Computed values

At the HSE06@PBE level, NaAu3O2 [P-3m1] shows a calculated min. direct gap of 2.336 eV.
At the SevenNet-l3i5+D3(BJ) (machine-learned potential) level, Cu2InGaO4 [P-6m2, hexagonal] shows a volume of 12 A^3/atom.
According to SevenNet-l3i5 (machine-learned potential), In2TaNb3Ge4Sb2 [I4mm, tetragonal] has a formation enthalpy of -0.2 eV/atom.
At the rigid-ion Morse (force field) level, K2NiF4-type Ca2SiO4 [I4/mmm] shows a volume of 11 A^3/atom. In experiments on Ca2SiO4 (P21/c), the volume is 12.32 Å³/atom (diffraction).
At the PBEsol level, RuPdSn8 [I-4c2] shows a volume of 23 A^3/atom.
According to MEAM (force field), Fe2CoNi [P4/mmm] has a bulk elastic modulus of 196 GPa.
According to PBE+D3(BJ), SnMoS2Se2 [P3m1, trigonal] has a ρ of 5.824 g/cc, an average nearest-neighbor distance ⟨dNN⟩ of 2.553 Å, a lattice parameter a of 3.432 Å, a length of lattice vector c of 12.20 Å and a mean Sn-site bond distance (CN = 6) of 2.629 Å.
According to PBEsol, CaZn2O3 [R3, rhombohedral] (at 5 gigapascals) (remark: doubtful) has a directional harmonic mean hole mass ⟨1/mh*⟩⁻¹ of 3.691 mₑ.
According to PET-OMAD-S (machine-learned potential), In2GaP2As [Imm2, orthorhombic] has a volume of 24 A^3/atom.
According to PBE, willemite-II Si3N4 (uniaxially strained by -1.2% along [111]) has a volume of 10 A^3/atom. In the lab, unstrained Si3N4 (P63/m) shows a volume of 10.39 Å³/atom (150 K, diffraction).
At the HSE06@PBE level, SnGeO4 [Cmmm] (-0.75% biaxial strain in the (001) plane) shows a calculated band gap of 2.8 eV.
At the PBE0@PBE level, CaBe3O4 [P-62c, hexagonal] shows a calculated min. direct gap of 6.202 eV.
According to PBE, YInN2 [R-3m, rhombohedral] has an ε(0) of 41.
According to LDA, FeSi [P6/mmm] has a magnetization M of 0.6 μB/atom. Experimentally, FeSi (phase not stated) has a saturation moment per atom of 0.1 μB (5 K, disordered alloy, per Fe atom, magnetisation measurements).
According to LDA, Sn2Ge5Si5 [P3m1] (+2% uniaxial strain along [11-20]) has a volume of 23 A^3/atom.
According to PBEsol, Hg2Zn3S4Se [Imm2, orthorhombic] (under +4.5% shear between [100] and [010]) has a me* of 0.07 mₑ.